DFT results

SevenNet-l3i5 (machine-learned potential) gives C$_{12}$Si$_{9}$TaZr$_{2}$ [P31m] a transverse elastic wave velocity in the polycrystal of 4.154 km/s and a θ$_{D}$ from elastic constants of 608.2 K.

GGA-PBEsol predicts that a Cd$_{Al}$ center in B20 AlPt (1 in every 16 substituted) has an a-axis length of 4.886 angstrom, an average nearest-neighbor distance at the 7-coordinate dopant site of 2.727 angstrom and an atomic volume change ΔΩ/Ω$_{0}$ of 1.377 %.

GGA-PBE gives AlAs$_{2}$In$_{7}$P$_{6}$ [C2] an atomic volume of 26.4 A^3/atom.

GGA-PBE predicts that a neutral Si vacancy (site 2 of 8) in GeSi2 [Cm] (36-atom cell) (remark: doubtful) has a total spin moment per cell of 0.444 Bohr magnetons and a maximum spin magnetic moment on a single atom of 0.069 Bohr magnetons.

GGA-PBEsol gives the (11-20) surface of TaSiC2 [R3m] (8.0 Å film) a ⟨d$_{NN}$⟩ of 1.905 angstrom, a film thickness measured between the outermost atomic centers of 6.543 angstrom and a shortest interatomic distance d$_{min}$ of 1.812 angstrom.

GGA-PBEsol predicts that AlCo$_{2}$Si$_{2}$ (11$\bar{2}$0) [P$\bar{3}$m1] (7.8 Å thick layer) has a work function Φ of 4.91 eV.

PET-OMat-S+D3(BJ) (machine-learned potential) gives orthorhombic BaCl2 [Pnma] an atomic volume of 29.5 A^3/atom. Measurements on it find a volume of 29.24 Å³/atom (diffraction).

rev-vdW-DF2 gives AuGeSc (11$\bar{2}$0) [P6$_{3}$mc] (8.6 Å thick layer) (remark: doubtful: the gap is so narrow that the bands may be crossed or inverted) a calculated lowest direct band-gap energy E$_{dir}$ of 0.145 eV.

rev-vdW-DF2 predicts that a Sr$_{Th}$ center in As$_{4}$Sc$_{3}$Th [Pm$\bar{3}$m] (1 in every 4 substituted) (remark: doubtful: it includes the strain energy of another functional's geometry) has a substitution energy E$_{sub}$ of 0.80 eV.

HSE predicts that a neutral Al-on-Sc antisite in YScAlN3 [P3m1] (24-atom cell) has a calculated largest energy gap near the Fermi level of 1.510 eV and a calculated occupied-unoccupied gap of 1.510 eV.

HSE06@PBE gives ordered In$_{0.5}$Ga$_{0.5}$P (100) [Pmn2$_{1}$] (6.0 Å thick layer) a calculated lowest direct band-gap energy E$_{dir}$ of 2.203 eV. Experimentally, bulk In0.5Ga0.5P (alloy, F-43m) has a band gap of 1.9 eV (295 K).

GGA-PBEsol gives Ag$_{8}$Rb$_{2}$Se$_{3}$Te$_{3}$ [Pmm2] a calculated band gap of 0.00 eV.

GGA-PBEsol gives the (111) surface plane of potassium sulfide (K$_{2}$S) [Fm$\bar{3}$m] (12.7 Å thick layer) an E$_{vac}$ − E$_{VBM}$ of 3.27 eV.

r²SCAN gives F substituting for C in a sheet of C (1 in 32) a calculated largest energy gap near the Fermi level of 0.327 eV and a calculated occupied-unoccupied gap of 0.000 eV.

GGA-PBEsol predicts that C substituting for N (next to 3 Al and 1 Sc) in ScGaAl2N4 [Pm] (under +3% of biaxial strain in the (010) plane ({11-20} on the underlying hexagonal axes), 1 in 16) has a total spin moment per cell of 1 Bohr magnetons and a maximum spin magnetic moment on a single atom of 0.388 Bohr magnetons.

PET-OMat-S (machine-learned potential) gives a Si$_{As}$ center (next to 3 Hf and 6 Ru) in As$_{2}$Hf$_{3}$PRu$_{3}$ [P3] (1 in every 6 substituted) a substitution energy E$_{sub}$ of -0.88 eV.